## LiGaVS4 in Imma, +2% biaxial strain in the (100) plane
SevenNet-l3i5 (machine-learned potential) results
cell volume per atom: 19.2 Å³/atom

## 2H-SiC, (10-10) biaxial strain, ε∥ = +2.4%, ε⊥ = 0
GGA-PBEsol results
remark: without LO-TO splitting
top zone-centre optical mode: 775 1/cm
experimental value: unstrained SiC (3-layer polytype, F-43m): highest zone-centre phonon = 795 cm⁻¹ (Raman)